Calculated properties

| Crystal | Space group | Case | Functional | Result | experiment |
|---|---|---|---|---|---|
| Sc2InAlN4 | P2/m | - | mTASK | average electron effective mass 0.52 m0 | - |
| VTi3Si2Ge2 | Pm | - | r²SCAN | formation energy from the elements -0.58 eV/atom | - |
| PtFe3 | R-3m | - | r²SCAN | density of states within about 0.2 eV of the Fermi energy 0.709 states/eV per atom; mean Fermi velocity ⟨vF⟩ 3.828 10⁵ m/s; spin polarization ratio near the Fermi energy -57.69 %; highest spin magnetic moment among all atomic sites 3.076 Bohr magnetons | PtFe3 (Pm-3m): ordered moment 2.7 μB (for Fe) |
| Cs2PdH3Cl | Amm2 | - | GGA-PBEsol | formation energy from the elements -0.65 eV/atom | - |
| Ti2Sn3S10 | P-3m1 | at the lattice parameters of Hf2Sn3S10 | MACE-MPA-0+D3(BJ) (machine-learned potential) | lowest q = 0 optical phonon frequency ν_opt (minus sign if imaginary) -49.63 cm^-1 | - |
| Li2BaSrSb2 | P-3m1 | - | r²SCAN | formation energy from the elements -1.15 eV/atom | - |
| L12 TaAl3 | - | - | r²SCAN | cell volume per atom 15.6 Å³ per atom | TaAl3 (I4/mmm): volume 15.75 Å³/atom (293 K, diffraction) |
| TiVIr2O8 | Immm | - | SCAN | density of states within about 0.4 eV of the Fermi energy 0.393 states/eV per atom; spin polarization ratio near the Fermi energy 18.91 %; highest spin magnetic moment among all atomic sites 0.963 Bohr magnetons | - |
| HfZrTiSSe5 | P1 | - | HSE03 | calculated energy gap 0.63 eV | - |
| Mg3HgSe2Te2 | R3m | - | TM | cell volume per atom 29.8 Å³ per atom | - |
| Mg3Y6Al2In | Immm | - | GGA-PBEsol | density of states within about 0.4 eV of the Fermi energy 0.630 states/eV per atom | - |
| RhAlF6 | R-3 | - | r²SCAN | calculated energy gap 2.48 eV | - |